r2SCAN+rVV10 predicts that RbAgZrSeS2 (space group P21/m, No. 11) (evaluated at temperature T = 300 K) has a lattice thermal conductivity (κl) along [100] of 0.78 W/(m·K), a κL,b of 1.9 W/(m·K) and a lattice thermal conductivity along the c axis of 0.96 W/(m·K).

r2SCAN+rVV10 predicts that BiSbTe2S (space group R3m) (at 300 K) has a lattice component of thermal conductivity (κl) of 1.5 W/(m·K), a lattice thermal conductivity κl in the absence of isotopic disorder of 1.5 W/(m·K), a polycrystalline lattice thermal conductivity (100 nm grain size) of 1.1 W/(m·K), a lattice heat diffusivity of 1.1 mm²/s, a constant-volume volumetric heat capacity ρc_v of 1.31 MJ/(m³ K) and an anharmonic phonon linewidth as a percentage of phonon frequency (weighted by heat capacity) of 4.2.

r2SCAN+U gives stibivanite (VSb2O5) (space group C2/c, No. 15) (evaluated at temperature T = 600 K) a lattice thermal conductivity (κl) along [100] of 1.4 W/(m·K), a κL,b of 0.66 W/(m·K) and a lattice thermal conductivity along the c axis of 2.5 W/(m·K).

r2SCAN+rVV10 predicts that RhPS4 (space group P-1, No. 2) (evaluated at temperature T = 600 K) has a lattice component of thermal conductivity (κl) of 4.0 W/(m·K), a lattice thermal conductivity κl in the absence of isotopic disorder of 4.0 W/(m·K), a polycrystalline lattice thermal conductivity (100 nm grain size) of 3.0 W/(m·K), a lattice heat diffusivity of 2.2 mm²/s, a constant-volume volumetric heat capacity ρc_v of 1.84 MJ/(m³ K) and an anharmonic phonon linewidth as a percentage of phonon frequency (weighted by heat capacity) of 2.6.

r2SCAN gives Sr2BN2F (space group Pnma, No. 62) (evaluated at temperature T = 600 K) a lattice thermal conductivity (κl) along [100] of 1.4 W/(m·K), a κL,b of 2.0 W/(m·K) and a lattice thermal conductivity along the c axis of 1.1 W/(m·K).

r2SCAN+rVV10 predicts that Ba2MnZrSe5 (space group Cmc21, No. 36) (evaluated at temperature T = 300 K) has a lattice thermal conductivity (κl) along [100] of 2.0 W/(m·K), a κL,b of 0.80 W/(m·K) and a lattice thermal conductivity along the c axis of 0.94 W/(m·K).

r2SCAN predicts that molybdenum dinitride (MoN2) (space group P63/mmc, No. 194) (evaluated at temperature T = 600 K) has a lattice component of thermal conductivity (κl) of 60 W/(m·K), a lattice thermal conductivity κl in the absence of isotopic disorder of 71 W/(m·K), a polycrystalline lattice thermal conductivity (100 nm grain size) of 31 W/(m·K), a lattice heat diffusivity of 16 mm²/s, a constant-volume volumetric heat capacity ρc_v of 3.75 MJ/(m³ K) and an anharmonic phonon linewidth as a percentage of phonon frequency (weighted by heat capacity) of 0.70.

r2SCAN gives Sr2WN3 (space group P-1, No. 2) (evaluated at temperature T = 600 K) a lattice component of thermal conductivity (κl) of 1.8 W/(m·K), a lattice thermal conductivity κl in the absence of isotopic disorder of 1.8 W/(m·K), a polycrystalline lattice thermal conductivity (100 nm grain size) of 1.5 W/(m·K), a lattice heat diffusivity of 0.81 mm²/s, a constant-volume volumetric heat capacity ρc_v of 2.24 MJ/(m³ K) and an anharmonic phonon linewidth as a percentage of phonon frequency (weighted by heat capacity) of 5.1.

r2SCAN+U predicts that Mg(VO)2(PO4)2 (space group C2/m, No. 12) (evaluated at temperature T = 300 K) has a lattice thermal conductivity (κl) along [100] of 6.0 W/(m·K), a κL,b of 10 W/(m·K) and a lattice thermal conductivity along the c axis of 8.4 W/(m·K).

r2SCAN gives hexagonal nickel(II) selenide (space group P63/mmc, No. 194) (evaluated at temperature T = 600 K) a lattice component of thermal conductivity (κl) of 2.5 W/(m·K), a lattice thermal conductivity κl in the absence of isotopic disorder of 2.6 W/(m·K), a polycrystalline lattice thermal conductivity (100 nm grain size) of 2.3 W/(m·K), a lattice heat diffusivity of 1.0 mm²/s, a constant-volume volumetric heat capacity ρc_v of 2.53 MJ/(m³ K) and an anharmonic phonon linewidth as a percentage of phonon frequency (weighted by heat capacity) of 4.7.

r2SCAN+U predicts that CaV2O5 (space group Pmmn, No. 59) (evaluated at temperature T = 600 K) has a lattice component of thermal conductivity (κl) of 3.4 W/(m·K), a lattice thermal conductivity κl in the absence of isotopic disorder of 3.4 W/(m·K), a polycrystalline lattice thermal conductivity (100 nm grain size) of 3.0 W/(m·K), a lattice heat diffusivity of 1.1 mm²/s, a constant-volume volumetric heat capacity ρc_v of 3.02 MJ/(m³ K) and an anharmonic phonon linewidth as a percentage of phonon frequency (weighted by heat capacity) of 3.5.

r2SCAN predicts that aluminum nitride (AlN) (space group Fm-3m, No. 225) (evaluated at temperature T = 300 K) has a lattice component of thermal conductivity (κl) of 75 W/(m·K), a lattice thermal conductivity κl in the absence of isotopic disorder of 75 W/(m·K), a polycrystalline lattice thermal conductivity (100 nm grain size) of 39 W/(m·K), a lattice heat diffusivity of 24 mm²/s, a constant-volume volumetric heat capacity ρc_v of 3.19 MJ/(m³ K) and an anharmonic phonon linewidth as a percentage of phonon frequency (weighted by heat capacity) of 0.81. Experiment gives AlN (phase not stated) a thermal conductivity of 266 W/(m K) (ceramic, 293 K, sintered 96 h at 1900 C with Y2O3, grain boundary phase eliminated, 0.04 wt% O, laser flash).

r2SCAN predicts that Mn2CoGa (space group Imm2, No. 44) (evaluated at temperature T = 600 K) (remark: metallic, and in good metals electrons carry most of the heat; the lattice part leaves out scattering by electrons, so may be too high) has a lattice component of thermal conductivity (κl) of 7.0 W/(m·K), a lattice thermal conductivity κl in the absence of isotopic disorder of 7.0 W/(m·K), a polycrystalline lattice thermal conductivity (100 nm grain size) of 6.1 W/(m·K), a lattice heat diffusivity of 2.3 mm²/s, a constant-volume volumetric heat capacity ρc_v of 3.10 MJ/(m³ K) and an anharmonic phonon linewidth as a percentage of phonon frequency (weighted by heat capacity) of 1.7.

r2SCAN+rVV10 gives Cd2ZnSe2S (space group Cmc21, No. 36) (evaluated at temperature T = 300 K) a lattice thermal conductivity (κl) along [100] of 4.5 W/(m·K), a κL,b of 5.0 W/(m·K) and a lattice thermal conductivity along the c axis of 5.0 W/(m·K).

r2SCAN+rVV10 predicts that Ag2ZnSnTeS3 (space group Cm) (at 300 K) has a lattice component of thermal conductivity (κl) of 0.76 W/(m·K), a lattice thermal conductivity κl in the absence of isotopic disorder of 0.77 W/(m·K), a polycrystalline lattice thermal conductivity (100 nm grain size) of 0.66 W/(m·K), a lattice heat diffusivity of 0.48 mm²/s, a constant-volume volumetric heat capacity ρc_v of 1.59 MJ/(m³ K) and an anharmonic phonon linewidth as a percentage of phonon frequency (weighted by heat capacity) of 5.7.

r2SCAN+rVV10 gives SrIn2Se4 (space group Cccm, No. 66) (evaluated at temperature T = 600 K) a lattice component of thermal conductivity (κl) of 0.93 W/(m·K), a lattice thermal conductivity κl in the absence of isotopic disorder of 0.93 W/(m·K), a polycrystalline lattice thermal conductivity (100 nm grain size) of 0.77 W/(m·K), a lattice heat diffusivity of 0.66 mm²/s, a constant-volume volumetric heat capacity ρc_v of 1.41 MJ/(m³ K) and an anharmonic phonon linewidth as a percentage of phonon frequency (weighted by heat capacity) of 4.5.

r2SCAN predicts that Zr2Ni2AlBi (space group I-42d, No. 122) (evaluated at temperature T = 600 K) has a lattice thermal conductivity (κl) along [100] of 4.5 W/(m·K), a κL,b of 4.5 W/(m·K) and a lattice thermal conductivity along the c axis of 3.8 W/(m·K).

r2SCAN gives calcium lanthanum sulfide (CaLa2S4) (space group I-42d, No. 122) (evaluated at temperature T = 300 K) a lattice thermal conductivity (κl) along [100] of 1.7 W/(m·K), a κL,b of 1.7 W/(m·K) and a lattice thermal conductivity along the c axis of 1.6 W/(m·K). In experiments on CaLa2S4 (I-43d), the thermal conductivity is 1.7 W/(m K).

r2SCAN predicts that Ba4ZrN4 (space group P-1, No. 2) (evaluated at temperature T = 300 K) has a lattice thermal conductivity (κl) along [100] of 1.1 W/(m·K), a κL,b of 0.95 W/(m·K) and a lattice thermal conductivity along the c axis of 1.1 W/(m·K).

r2SCAN+rVV10 gives Cs3InO3 (space group P21/c) (at 300 K) a lattice component of thermal conductivity (κl) of 0.73 W/(m·K), a lattice thermal conductivity κl in the absence of isotopic disorder of 0.73 W/(m·K), a polycrystalline lattice thermal conductivity (100 nm grain size) of 0.65 W/(m·K), a lattice heat diffusivity of 0.48 mm²/s, a constant-volume volumetric heat capacity ρc_v of 1.53 MJ/(m³ K) and an anharmonic phonon linewidth as a percentage of phonon frequency (weighted by heat capacity) of 5.8.

r2SCAN+rVV10 gives K2Sc2SnS6 (space group C2/m, No. 12) (evaluated at temperature T = 300 K) a lattice component of thermal conductivity (κl) of 2.6 W/(m·K), a lattice thermal conductivity κl in the absence of isotopic disorder of 2.6 W/(m·K), a polycrystalline lattice thermal conductivity (100 nm grain size) of 1.9 W/(m·K), a lattice heat diffusivity of 1.7 mm²/s, a constant-volume volumetric heat capacity ρc_v of 1.54 MJ/(m³ K) and an anharmonic phonon linewidth as a percentage of phonon frequency (weighted by heat capacity) of 2.2.

r2SCAN predicts that BaCr4S7 (space group P21/c, No. 14) (evaluated at temperature T = 600 K) has a lattice thermal conductivity (κl) along [100] of 0.73 W/(m·K), a κL,b of 0.77 W/(m·K) and a lattice thermal conductivity along the c axis of 1.1 W/(m·K).

r2SCAN+U predicts that Fe2InSnO6 (space group P1) (at 300 K) has a lattice component of thermal conductivity (κl) of 8.3 W/(m·K), a lattice thermal conductivity κl in the absence of isotopic disorder of 8.3 W/(m·K), a polycrystalline lattice thermal conductivity (100 nm grain size) of 4.9 W/(m·K), a lattice heat diffusivity of 2.9 mm²/s, a constant-volume volumetric heat capacity ρc_v of 2.83 MJ/(m³ K) and an anharmonic phonon linewidth as a percentage of phonon frequency (weighted by heat capacity) of 2.1.

r2SCAN predicts that Ru2B3 (space group P63/mmc, No. 194) (evaluated at temperature T = 600 K) (remark: metallic, and in good metals electrons carry most of the heat; by r2SCAN, their part is 140 W/(m K) at 300 K; the lattice part leaves out scattering by electrons, so may be too high) has a lattice component of thermal conductivity (κl) of 40 W/(m·K), a lattice thermal conductivity κl in the absence of isotopic disorder of 48 W/(m·K), a polycrystalline lattice thermal conductivity (100 nm grain size) of 25 W/(m·K), a lattice heat diffusivity of 10 mm²/s, a constant-volume volumetric heat capacity ρc_v of 3.96 MJ/(m³ K) and an anharmonic phonon linewidth as a percentage of phonon frequency (weighted by heat capacity) of 0.64.

r2SCAN gives Bi2MgPtO6 (space group P21/c, No. 14) (evaluated at temperature T = 300 K) a lattice component of thermal conductivity (κl) of 4.2 W/(m·K), a lattice thermal conductivity κl in the absence of isotopic disorder of 4.2 W/(m·K), a polycrystalline lattice thermal conductivity (100 nm grain size) of 2.8 W/(m·K), a lattice heat diffusivity of 1.6 mm²/s, a constant-volume volumetric heat capacity ρc_v of 2.65 MJ/(m³ K) and an anharmonic phonon linewidth as a percentage of phonon frequency (weighted by heat capacity) of 2.9.

r2SCAN gives Mn2SiSe4 (space group Pnma, No. 62) (evaluated at temperature T = 600 K) a lattice thermal conductivity (κl) along [100] of 0.77 W/(m·K), a κL,b of 0.95 W/(m·K) and a lattice thermal conductivity along the c axis of 1.4 W/(m·K).

r2SCAN+U predicts that Zn2MnTeO6 (space group C2/c, No. 15) (evaluated at temperature T = 600 K) has a lattice component of thermal conductivity (κl) of 4.3 W/(m·K), a lattice thermal conductivity κl in the absence of isotopic disorder of 4.4 W/(m·K), a polycrystalline lattice thermal conductivity (100 nm grain size) of 2.9 W/(m·K), a lattice heat diffusivity of 1.3 mm²/s, a constant-volume volumetric heat capacity ρc_v of 3.24 MJ/(m³ K) and an anharmonic phonon linewidth as a percentage of phonon frequency (weighted by heat capacity) of 4.2.

r2SCAN gives lithium hexafluorobismuthate (LiBiF6) (space group R-3, No. 148) (evaluated at temperature T = 300 K) a lattice component of thermal conductivity (κl) of 1.8 W/(m·K), a lattice thermal conductivity κl in the absence of isotopic disorder of 1.8 W/(m·K), a polycrystalline lattice thermal conductivity (100 nm grain size) of 1.5 W/(m·K), a lattice heat diffusivity of 0.69 mm²/s, a constant-volume volumetric heat capacity ρc_v of 2.63 MJ/(m³ K) and an anharmonic phonon linewidth as a percentage of phonon frequency (weighted by heat capacity) of 6.4.

r2SCAN predicts that Ag2In2GeO6 (space group C2/m, No. 12) (evaluated at temperature T = 600 K) has a lattice thermal conductivity (κl) along [100] of 4.0 W/(m·K), a κL,b of 3.5 W/(m·K) and a lattice thermal conductivity along the c axis of 5.7 W/(m·K).

r2SCAN gives thortveitite (scandium disilicate) (space group C2/m, No. 12) (evaluated at temperature T = 300 K) a lattice component of thermal conductivity (κl) of 9.8 W/(m·K), a lattice thermal conductivity κl in the absence of isotopic disorder of 9.8 W/(m·K), a polycrystalline lattice thermal conductivity (100 nm grain size) of 6.4 W/(m·K), a lattice heat diffusivity of 4.1 mm²/s, a constant-volume volumetric heat capacity ρc_v of 2.39 MJ/(m³ K) and an anharmonic phonon linewidth as a percentage of phonon frequency (weighted by heat capacity) of 1.8. Measurements on Sc2Si2O7 (C2/m) find a thermal conductivity of 9.3 W/(m K) (polycrystal, 295 K, steady-state thermoreflectance).

r2SCAN gives PbCdOCl2 (space group P21/c) (at 300 K) a lattice component of thermal conductivity (κl) of 0.88 W/(m·K), a lattice thermal conductivity κl in the absence of isotopic disorder of 0.89 W/(m·K), a polycrystalline lattice thermal conductivity (100 nm grain size) of 0.75 W/(m·K), a lattice heat diffusivity of 0.53 mm²/s, a constant-volume volumetric heat capacity ρc_v of 1.66 MJ/(m³ K) and an anharmonic phonon linewidth as a percentage of phonon frequency (weighted by heat capacity) of 5.7.

r2SCAN gives BiFeSe (space group Pbca, No. 61) (evaluated at temperature T = 300 K) (remark: metallic, and in good metals electrons carry most of the heat; the lattice part leaves out scattering by electrons, so may be too high) a lattice component of thermal conductivity (κl) of 2.2 W/(m·K), a lattice thermal conductivity κl in the absence of isotopic disorder of 2.3 W/(m·K), a polycrystalline lattice thermal conductivity (100 nm grain size) of 1.5 W/(m·K), a lattice heat diffusivity of 1.3 mm²/s, a constant-volume volumetric heat capacity ρc_v of 1.78 MJ/(m³ K) and an anharmonic phonon linewidth as a percentage of phonon frequency (weighted by heat capacity) of 1.8.